Computed values

DFT (PBE) run on Al16Fe7Ti6 [Immm, orthorhombic] finished: unit-cell parameter a = 8.359 Å, b-axis length = 8.368 Å, c lattice constant = 11.85 Å
PBE+D3(BJ) run on TiS2 [P-3m1], +2.25% uniaxial strain along [11-20] finished: unit-cell parameter a = 3.365 Å, c lattice constant = 5.493 Å, ρ = 3.409 g cm⁻³, average nearest-neighbour interatomic distance = 2.403 Å, minimum first-shell distance around S = 2.403 Å, longest S bond length in the first coordination shell = 2.421 Å [lab value: unstrained TiS2 (CdI2 type, P-3m1): a = 3.408, c = 5.701 Å, density 3.242 g/cm³ (single crystal, measured density)]
r2SCAN meta-GGA run on Ag2AuSn [P3m1], at 8 GPa finished: unit-cell parameter a = 2.987 Å, c lattice constant = 28.15 Å, ρ = 12.17 g cm⁻³, average nearest-neighbour interatomic distance = 2.864 Å, mean distance between the Au site and its first-shell neighbors = 2.927 Å
r2SCAN meta-GGA run on GaCuSiO4 [Cc, monoclinic], ε_biax = +1% in the (001) plane finished: unit-cell parameter a = 6.080 Å, b-axis length = 10.50 Å, c lattice constant = 5.660 Å, ρ = 4.685 g cm⁻³, average nearest-neighbour interatomic distance = 1.693 Å, minimum first-shell distance around Si = 1.596 Å
DFT (PBE) run on Al3VO6 [R3, rhombohedral], ε_biax = -2% in the (0001) plane finished: unit-cell parameter a = 4.790 Å, c lattice constant = 13.48 Å, ρ = 4.239 g cm⁻³, average nearest-neighbour interatomic distance = 1.868 Å, minimum first-shell distance around O = 1.842 Å, longest O bond length in the first coordination shell = 2.061 Å
r2SCAN meta-GGA run on LaHO2 [P21/m, monoclinic], ε_biax = -3% in the (001) plane finished: unit-cell parameter a = 4.309 Å, b-axis length = 3.817 Å, c lattice constant = 6.531 Å, ρ = 5.532 g cm⁻³, average nearest-neighbour interatomic distance = 1.666 Å, minimum first-shell distance around H = 0.966 Å [lab value: unstrained LaHO2 (monoclinic, P21/m): density 5360 kg/m³]
DFT (PBEsol) run on Sn3Ag5Ni4 [P3m1, trigonal], under 3 GPa finished: unit-cell parameter a = 4.395 Å, c lattice constant = 10.94 Å, ρ = 10.25 g cm⁻³, average nearest-neighbour interatomic distance = 2.603 Å, minimum first-shell distance around Ag = 2.580 Å, longest Ag bond length in the first coordination shell = 3.434 Å
DFT (PBEsol) run on GaBiO3 [R3c, rhombohedral], ε_biax = -0.75% in the (0001) plane finished: unit-cell parameter a = 5.483 Å, c lattice constant = 13.74 Å, ρ = 9.099 g cm⁻³, average nearest-neighbour interatomic distance = 2.009 Å, minimum first-shell distance around Bi = 2.314 Å, longest Bi bond length in the first coordination shell = 2.453 Å
DFT (PBEsol) run on TaBiBa2O6 [R-3, rhombohedral] finished: unit-cell parameter a = 6.088 Å, c lattice constant = 14.65 Å, ρ = 8.058 g cm⁻³, average nearest-neighbour interatomic distance = 2.174 Å, minimum first-shell distance around O = 1.996 Å, longest O bond length in the first coordination shell = 1.996 Å
DFT (PBEsol) run on zircon-type ScPO4 [I41/amd], +1.5% uniaxial strain along [110] finished: unit-cell parameter a = 6.607 Å, c lattice constant = 5.776 Å, ρ = 3.687 g cm⁻³, average nearest-neighbour interatomic distance = 1.648 Å, minimum first-shell distance around Sc = 2.161 Å, longest Sc bond length in the first coordination shell = 2.247 Å [lab value: unstrained ScPO4 (tetragonal, I41/amd): a = 6.578, c = 5.796 Å, density 3.7 g/cm³]
DFT (PBEsol) run on Li3Au [Fm-3m] (remark: doubtful) finished: unit-cell parameter a = 6.211 Å, average nearest-neighbour interatomic distance = 2.689 Å [lab value: a = 6.302 Å (diffraction)]
r2SCAN meta-GGA run on CuRbO [I4/mmm, tetragonal] finished: unit-cell parameter a = 9.496 Å, c lattice constant = 5.823 Å, ρ = 4.175 g cm⁻³, average nearest-neighbour interatomic distance = 2.168 Å [lab value: a = 9.541, c = 5.812 Å (diffraction)]